Calculated properties

With BLYP, we obtain for body-centered cubic Ta a DOS within ~0.4 eV of EF of 1.450 states/eV per atom.

With PET-OMat-S (machine-learned potential), we obtain for Bi2CuKCs4 [R-3m, rhombohedral] a Debye temperature (elastic) of 79.32 K.

With HISS, we obtain for a (100) thin film of Nb2CuO6 (roughly 11 angstroms thick, using the ordered phase's crystallographic axes) (remark: not the ground state) a largest local magnetic moment (spin contribution) of 0.792 μB.

Calculations on a K_Ba center in GaPt6Ba2Ge [R-3m, rhombohedral] (1 out of 6) with DFT-PBEsol yield a DOS within ~0.4 eV of EF of 0.362 states/eV per atom.

With DFT-HSE06, we obtain for Mo substituting for Cu in Cu2O [Pn-3m] (1 in 32) (remark: doubtful: the run may have ended in a false, metastable or unconverged electronic or spin state) a calculated maximum bandgap in the neighbourhood of the Fermi energy of 0.895 eV, a calculated energy gap between occupied and unoccupied states of 0.895 eV, a total spin magnetic moment of the cell of 1 μB and a largest local magnetic moment (spin contribution) of 0.228 μB. In the lab, undoped Cu2O (Pn-3m) shows a band gap of 2.17 eV (300 K, direct).

With DFT-r2SCAN, we obtain for In8Ir3Cu [Pm-3m, cubic] (remark: doubtful) a Voigt–Reuss–Hill shear modulus of 32.36 GPa, a Hill-averaged Young's modulus of 88.04 GPa, an isotropic Poisson ratio (VRH) of 0.360, a polycrystalline longitudinal sound velocity of 3.820 km/s, a polycrystalline transverse sound velocity of 1.785 km/s and a Debye temperature (elastic) of 216.1 K.

With vdW-DF-cx, we obtain for Al6Ni5Pt [P4/mmm, tetragonal] a DOS within ~0.4 eV of EF of 0.411 states/eV per atom.

Calculations on a Br_Li center (site 2 of 2) in hexagonal LiO [P63/mmc, hexagonal] (1 out of 16) with DFT-HSE06 yield a calculated maximum bandgap in the neighbourhood of the Fermi energy of 3.500 eV and a calculated energy gap between occupied and unoccupied states of 3.500 eV. In the lab, undoped LiO (P63/mmc) shows an optical gap of 3.0 eV (powder, 295 K, UV/Vis diffuse reflectance).

Calculations on In substituting for Sn (site 1 of 2) in SnGe4 [Cm] (1 in 6) with DFT-PBEsol yield a DOS within ~0.4 eV of EF of 0.140 states/eV per atom.

With r2SCAN+D3(BJ), we obtain for a neutral Po_Se center in Po2Bi2Se [R-3m, rhombohedral] (35-site supercell) an average outward relaxation of the first-neighbor shell around the defect of 0.126 Å and a maximum host-atom displacement of 0.129 Å.

With DFT-HSE06, we obtain for half-Heusler RuVSb a calculated minimum vertical band gap of 1.781 eV.

Calculations on a (100)-oriented surface of Nb2CN [Imm2, orthorhombic] (slab thickness = 6.0 Å) with DFT-r2SCAN yield a vacuum work function of 4.03 eV.

Calculations on Ir2IBr5 [P1, triclinic] with r2SCAN+rVV10 yield a cell volume per atom of 27.5 A^3/atom.

With HSE03, we obtain for GeSi3C [Cm] a DOS within ~0.4 eV of EF of 0.062 states/eV per atom.

With DFT-PBEsol, we obtain for a (110)-oriented surface of RuHf2 [P4/mmm, tetragonal] (slab thickness = 9.1 Å) a vacuum work function of 4.20 eV.

Calculations on a neutral Cd vacancy in CdFe2O4 [I41/amd] (28-atom cell, from the pure elements) with MS1 yield a formation energy of 3.43 eV.

With r2SCAN+D4, we obtain for a Cs_K center (site 1 of 2) in BiK2RbI6 [R3, rhombohedral] (1 out of 8) (remark: doubtful: it includes the strain energy of another functional's geometry) a ΔE_sub of -0.16 eV.

With DFT-r2SCAN, we obtain for a neutral Mo vacancy in HfMoO4 [Cmmm] (24-atom cell) an average outward relaxation of the first-neighbor shell around the defect of 0.240 Å and a maximum host-atom displacement of 0.374 Å.

Calculations on Y6PdBi2 [P-62m] with DFT-r2SCAN yield a unit cell dimension a of 8.454 Å, a length of lattice vector c of 4.157 Å, a density ρ of 6.826 g cm⁻³, an average distance from each atom to its closest neighbor of 3.132 Å and a closest atom–atom distance of 2.920 Å.

Calculations on a P_As center in NiNbBaAs2 [I-4m2, tetragonal] (1 out of 10) with optPBE-vdW yield a DOS within ~0.4 eV of EF of 0.705 states/eV per atom.

With DFT-r2SCAN, we obtain for the (11-20) surface of PdAuSnBi [P3m1] (4.3 Å film) a surface energy of 0.59 J m-2.

With DFT-HSE06, we obtain for a (110)-oriented surface of Ca2Sr5 [C2/m, monoclinic] (slab thickness = 10.6 Å) (remark: doubtful: it includes the strain energy of another functional's geometry) a surface energy of 0.44 J m-2.

Calculations on Pd2RhV2 [I4/mmm, tetragonal] with vdW-DF-cx yield a DOS within ~0.2 eV of EF of 0.749 states/eV per atom.

With DFT-PBEsol, we obtain for a (001)-oriented surface of CuAg [Cmmm, orthorhombic] (slab thickness = 4.1 Å) a surface energy of 1.45 J m-2.